monoclinic Mg2Al3GaO8 (Cm) by optB88-vdW -> volume 9.1 Å³ per atom
monoclinic PtCl2Br2 (P2/m) by r²SCAN+D3(BJ) (remark: doubtful) -> volume 24.3 Å³ per atom
BiSbS2Br2 (P-1) by HSE06+D3(BJ) -> volume 25.9 Å³ per atom
chalcopyrite zinc silicon phosphide (I-42d), at 2.5 GPa by WC -> volume 18.3 Å³ per atom
V2O5 (P-1), +2% uniaxial strain along [100] by HSE06+D3(BJ) -> volume 13.0 Å³ per atom [experiment: unstrained V2O5 (Pmmn): volume 12.65 Å³/atom (diffraction)]
cubic lithium tetraselenophosphate (Li3PSe4) (P-43m) by B1WC -> volume 30.7 Å³ per atom
tetragonal Nb5Mo3 (P4/mmm) by HISS -> volume 16.8 Å³ per atom
tetragonal SrLi2Te2 (I4/mmm) by DFT (PBEsol) -> volume 25.9 Å³ per atom
orthorhombic yttrium orthoaluminate (YAlO3) (Imma) by SevenNet-0 (machine-learned potential) -> volume 10.4 Å³ per atom [experiment: YAlO3 (P63/mmc): volume 12.34 Å³/atom (diffraction)]
cubic magnesium hexafluorostannate (MgSnF6) (Fm-3m), at 16 GPa by DFT (PBEsol) -> volume 13.4 Å³ per atom
trigonal PbHgS2 (P3m1) by PET-OMAD-S (machine-learned potential) -> volume 29.4 Å³ per atom
fluorite-type chromium dioxide (Fm-3m) by hybrid DFT (HSE06) -> volume 8.4 Å³ per atom [experiment: CrO2 (P42/mnm): volume 9.50 Å³/atom (diffraction)]